DFT results

(11-20)-oriented Hg5 S1 Se4 surface (R3m, no. 160), 6.5 Å thick layer
functional: WC
ionisation energy: 5.29 eV

(001)-oriented Al1 Bi1 O3 surface (C2/m, no. 12), 13.5 Å thick layer
functional: HSE06@PBE
ionisation energy: 6.16 eV

MoSeTe (R3m), sheet, 2 layers
functional: optB88-vdW
remark: doubtful
ionisation energy: 4.38 eV

Bi3 S4 Sb3 Se5, isolated sheet
functional: LAK
remark: doubtful
ionisation energy: 5.83 eV

Sb2 Se1 Te2 (R3m, no. 160), isolated sheet, 2-layer
functional: HSE06@PBE
remark: doubtful
ionisation energy: 4.50 eV

(001)-oriented CaC2-type barium peroxide surface, 16.9 Å thick layer
functional: LAK
ionisation energy: 4.70 eV

(11-20)-oriented Al1 As1 In1 P1 surface (P3m1, no. 156), 10.3 Å thick layer
functional: revPBE
ionisation energy: 5.12 eV

cadmium germanium arsenide, (110)-oriented slab, slab thickness of about 8 Å, indexed in the ordered cell, As atoms nearest the surface replaced with P
functional: DFT (PBEsol)
ionisation energy: 5.13 eV

Ag3PS4 (Pmn21), (100) surface, 3.8 Å film
functional: PBE0@PBE
ionisation energy: 6.41 eV

HfSnO4 (Cmmm), (100) surface, 10.2 Å film
functional: MS2
ionisation energy: 7.37 eV

Sb2Se2Te, sheet, under -1.6% of biaxial strain in its plane
functional: DFT (PBEsol)
remark: doubtful
ionisation energy: 5.20 eV

(010)-oriented aluminium tantalate surface (Pbcn, no. 60), 11.3 Å thick layer
functional: AM05
ionisation energy: 6.91 eV

GaAlNP (R3m), (11-20) surface, 10.3 Å film
functional: DFT-LDA
ionisation energy: 4.55 eV

Bi2 Sb2 Se1 Te5 (P2/m, no. 10), isolated sheet, 1 layer thick
functional: HSE06 hybrid DFT
ionisation energy: 5.41 eV

(11-20)-oriented Mg1 Se2 Zn1 surface (R3m, no. 160), 4.1 Å thick layer
functional: DFT (PBE)
ionisation energy: 6.12 eV

(10-10)-oriented zinc(II) oxide surface, 11.2 Å thick layer
functional: HSE06@PBE
ionisation energy: 7.33 eV
experimental value: ionisation energy 7.82 eV ((10-10) face)

(100)-oriented orthorhombic barium hydride surface, 13.3 Å thick layer
functional: WC
ionisation energy: 4.72 eV

wurtzite MgO (P63mc), (10-10) surface, 11.5 Å film
functional: TPSS
ionisation energy: 5.37 eV
experimental value: MgO (Fm-3m): ionisation energy 6.7 eV (MIES)

Mo1 S3 Se1 W1 (Cm, no. 8), isolated sheet, 1 layer thick
functional: PBE+D3(BJ)
remark: doubtful
ionisation energy: 5.83 eV

tungsten disulphide, Se_S in a sheet, 1 of 24 replaced
functional: DFT (PBEsol)
remark: doubtful
ionisation energy: 5.66 eV

(111)-oriented cubic strontium fluoride surface, 13.3 Å thick layer
functional: PBE+D4
ionisation energy: 7.71 eV
experimental value: SrF2 (Fm-3m): ionisation energy 10.96 eV (printed as work function, counted from valence band top)

(010)-oriented As1 Ga1 In2 Sb2 surface (Imm2, no. 44), 20.2 Å thick layer
functional: DFT (PBE)
ionisation energy: 4.54 eV

(010)-oriented Ge1 N4 Si1 Sn1 surface (P21/m, no. 11), 7.9 Å thick layer
functional: HSE03
ionisation energy: 6.23 eV

(010)-oriented monoclinic hafnia surface, 10.3 Å thick layer
functional: DFT (PBE)
ionisation energy: 3.60 eV